Calculated properties

BrClFH3Pb in Pnma, at 1 GPa / r²SCAN+D3(BJ) (remark: without LO-TO splitting) / top zone-centre optical mode: 1945 cm^-1
As5B2In3 in Imm2 / DFT-HSE06 / theoretical E_g^dir: 0.599 eV
C12H16Cl4N2O6Pt in P-1, at 2 GPa / r²SCAN+D3(BJ) / V/N: 9.9 A^3/atom [observed: C12H16Cl4N2O6Pt (P-1) at ambient pressure: volume = 11.36 Å³/atom (173 K, diffraction)]
In2Lu in P6/mmm / DFT-r2SCAN / incompressibility: 68 GPa
HgZn3S2Se2 in R3m / MACE-MPA-0 (machine-learned potential) / elastic stiffness c44: 17.13 GPa / Poisson's ratio (Hill): 0.328 / polycrystalline longitudinal sound velocity: 3.861 km/s / speed of sound (shear waves, polycrystal): 1.952 km/s / Debye temperature from elastic wave velocities: 227.8 K
O3SnTa in C2, +0.8% biaxial strain in the (100) plane / DFT-r2SCAN / E_strain: 0.598 meV/atom / average in-plane normal stress (+ tensile, − compressive): 0.633 GPa
Ba2CoLaO6 in Fm-3m, +2% biaxial strain in the (001) plane, other dimensions held / GAM / largest local spin magnetic moment μ_spin: 1.585 μ_B
BaTa2S6 in C2/m, +1% biaxial strain in the (100) plane / mTASK / theoretical E_g^dir: 2.046 eV
La3Cu in Cmcm / BEEF-vdW / density of states within about 0.2 eV of the Fermi energy: 1.290 states/eV per atom
1T-tin disulfide / rVV10 / theoretical E_g^dir: 1.875 eV [observed: smallest direct gap = 2.88 eV (CdI2 type, single crystal, forbidden direct transitions, optical absorption)]
wolframite-type gallium tantalate, +2% biaxial strain in the (010) plane / DFT-HSE06 / electron band mass: 0.85 m_0
Mn2P (dimanganese phosphide) in I4/mcm / RPA@r²SCAN / E_f: -0.24 eV/atom